Calculations on a two-dimensional crystal of ZrSn2S6 with MACE-MPA-0+D3(BJ) (machine-learned potential) yield a formation energy from the elements of -0.8 eV atom⁻¹.

With SevenNet-0 (machine-learned potential), we obtain for Ba2Pt3O8 in #166 an incompressibility of 93 GPa.

Calculations on a W atom occupying a Ti lattice site (site 2 of 2) in HfTi3N4 in #166 (sublattice concentration 1/12) with PBE yield an electronic density of states near the Fermi level (within about 0.4 eV) of 0.402 states/eV per atom.

With LDA, we obtain for Al5BN4P2 in #156 an electronic density of states near the Fermi level (within about 0.4 eV) of 0.120 states/eV per atom.

With r2SCAN, we obtain for a (100) slab of Sc2Ni2Sn in #127 (10.5 Å thick film) a workfunction of 3.2 eV.

Calculations on In8PN3As4 in #160 with PBE yield an electronic density of states near the Fermi level (within about 0.4 eV) of 0.168 states/eV per atom.

Calculations on wurtzite MgS with HSE06@PBE yield a computed minimum direct band gap of 4.491 eV.

With RPBE, we obtain for neutral H in an interstitial position in AlIn3S6 in #146 (30 atoms per supercell, pure elements as reference) (remark: doubtful: it includes the strain energy of another functional's geometry) a defect formation enthalpy ΔH_f of 1.4 eV.

Calculations on a Cl atom occupying a Te lattice site (site 2 of 6) in BiSb2Te3 in #156 (sublattice concentration 1/18) with PBE+D3(BJ) yield a unit-cell parameter a of 4.357 Å, a c lattice constant of 23.24 Å, an average bond length at the dopant site (3 nearest neighbors) of 2.975 Å and a relative change in mean atomic volume of -0.059 %.

With LDA, we obtain for a two-dimensional crystal of PbGeO2 in #7 (2L) an electron affinity of 2.9 eV.

With r2SCAN, we obtain for Fe7NiB4 in #38 (remark: doubtful: it includes the strain energy of another functional's geometry) a mixing energy relative to Ni2B and Fe2B in the I4/mcm structure of 15.22 meV/atom.

With PET-OMat-S (machine-learned potential), we obtain for a (11-20) slab of Li3AgPCl in #160 (10.6 Å thick film) a surface formation energy of 0.3 J/m2.

Calculations on a N atom occupying an O lattice site (site 5 of 6) in MgZn5O6 in #156 (N doping level: 16.7%) with PBEsol (remark: doubtful) yield a total spin moment m_s of the cell of 0.177 Bohr magnetons and a largest on-site spin moment of 0.095 Bohr magnetons.

Calculations on a (110) slab of Nb2SiC in #123 (4.8 Å thick film) with PBE yield a surface formation energy of 0.4 J/m2.

Calculations on NiCuAl3 in #156 with PBE yield an electronic density of states near the Fermi level (within about 0.4 eV) of 0.210 states/eV per atom.

Calculations on Hf substituting for Ti in a sheet of TiSe2 (14.3% Hf) with GFN1-xTB (tight binding) yield an electronic density of states near the Fermi level (within about 0.4 eV) of 0.964 states/eV per atom.

With MACE-MPA-0 (machine-learned potential), we obtain for YH3O3 in #176 an atomic volume of 9 Å3/atom. Experiment gives it a volume of 8.59 Å³/atom (diffraction).

With MACE-MPA-0 (machine-learned potential), we obtain for wurtzite SiGe in #186 an atomic volume of 22 Å3/atom.

With PBEsol, we obtain for luzonite-type InGa3N4 a computed max. energy gap near E_F of 0.880 eV and a computed energy gap between occupied and unoccupied states of 0.880 eV. Experiment gives In0.25Ga0.75N (alloy, wurtzite, P63mc) a band gap of 2.71 eV (film, spectroscopic ellipsometry).

With PBEsol, we obtain for a (001) slab of Fe2CoO3 in #139 (12.6 Å thick film) a largest on-site spin moment of 3.639 Bohr magnetons.

Calculations on a neutral Tl interstitial in Tl3AsSe3 in R3m (28-atom cell, from the pure elements) with r2SCAN yield a defect formation enthalpy ΔH_f of 0.9 eV.

Calculations on an As atom occupying an O lattice site (site 1 of 5) in Pb2TiVO6 in #123 (As doping level: 8.33%) with LDA yield a total spin moment m_s of the cell of 0.297 Bohr magnetons and a largest on-site spin moment of 0.239 Bohr magnetons.

Calculations on the (110) surface of ZnTe in F-43m (17.5 Å film) with r2SCAN yield a surface formation energy of 0.3 J/m2. Experimentally, it has a surface energy of 0.56 J/m² ((110) face, fracture energy, fracture experiments).

With RPBE, we obtain for a neutral Ba vacancy in Ba2TiPbO6 in #225 (30-atom simulation cell) (remark: doubtful: the moment doesn't fit the electron count, so bands are partly filled on this k-mesh) a total spin moment m_s of the cell of 1.808 Bohr magnetons and a largest on-site spin moment of 0.116 Bohr magnetons.

Calculations on a neutral Ba vacancy (9-fold site) in orthorhombic BaSi2 in Pnma (24-atom cell, Ba-rich) with MACE-MPA-0 (machine-learned potential) yield a defect formation enthalpy ΔH_f of 3.0 eV.

Calculations on Bi substituting for Se (site 2 of 2) in WSSe in P-6m2 (1 in 16) with PBE+D3(BJ) yield a unit-cell parameter a of 3.215 Å, a c lattice constant of 25.22 Å, an average bond length at the dopant site (3 nearest neighbors) of 2.869 Å and a relative change in mean atomic volume of 1.186 %.

With PBEsol, we obtain for a neutral S-on-Pb antisite (site 2 of 2) in Pb3Sn3S3Te2Se in Cm (36-atom cell) a mean outward NN displacement Δr around the defect of 0.087 Å and a max. displacement of host atoms of 0.422 Å.

Calculations on a (110) slab of HfSnS4 in #74 (7.7 Å thick film) with PBE0@PBE yield a VBM depth below vacuum of 7.2 eV.

Calculations on Hf2CN in #166 with PBEsol yield an atomic volume of 12 Å3/atom.

Calculations on a (110) slab of chalcopyrite BeSiN2 (5.8 Å thick film) with RPBE yield a VBM depth below vacuum of 6.1 eV.

Calculations on Mg2SeTe in #187 with LDA yield a computed electronic band gap of 1.1 eV.

With MACE-MPA-0 (machine-learned potential), we obtain for a Ge atom occupying a Ga lattice site (site 3 of 3) in Ga3AlO6 in #146 (sublattice concentration 1/12) a ΔE_sub of 1.0 eV.